{"formula": "ScZrIrAg", "sg": "F-43m", "case": "neutral Sc antisite on the Ag site, 32 atoms/cell", "xc": "DFT-r2SCAN", "mean outward shift of the defect site's first shell of neighbours [Å]": 0.051, "largest shift of a host atom [Å]": 0.081}
{"formula": "Ti9Al3C2N", "sg": "P-3m1", "xc": "DFT-r2SCAN", "volume [Å³/atom]": 14}
{"formula": "CoPt2Ni", "sg": "Pmm2", "case": "(1 1 0) face, 6.5 Å slab", "xc": "HSEsol", "remark": "doubtful: the cells may be in different spin or electronic states, so their differences needn't come from the stated change", "density of states within about 0.2 eV of the Fermi level [states/eV per atom]": 0.338, "spin polarisation near the Fermi level [%]": -20.55, "largest spin moment on one atom [μB]": 2.492}
{"formula": "Ba2CuGeSi2", "sg": "Fmmm", "case": "neutral Cu vacancy defect, 24 atoms/cell", "xc": "BEEF-vdW", "density of states within about 0.4 eV of the Fermi level [states/eV per atom]": 0.402}
{"formula": "WMo3S4Se4", "sg": "Imm2", "case": "Cr replacing Mo (next to 3 S and 3 Se), 1 out of 6", "xc": "DFT-HSE06", "theoretical widest gap near the Fermi level [eV]": 1.075, "theoretical gap between filled and empty levels [eV]": 1.075}
{"formula": "GaP", "xc": "rMS-RPBEl", "theoretical widest gap near the Fermi level [eV]": 1.821, "theoretical gap between filled and empty levels [eV]": 1.821, "experimental value": "band gap 2.26 eV (300 K)"}
{"formula": "Rh2Sn3", "sg": "P6_3/mmc", "case": "(11-20) face, 8.3 Å slab", "xc": "DFT-HSE06", "density of states within about 0.2 eV of the Fermi level [states/eV per atom]": 0.429}
{"formula": "Ti3MoPt", "sg": "Cmcm", "xc": "DFT-HSE06", "remark": "doubtful: it includes the strain energy of another functional's geometry", "energy of formation [eV/atom]": -0.6}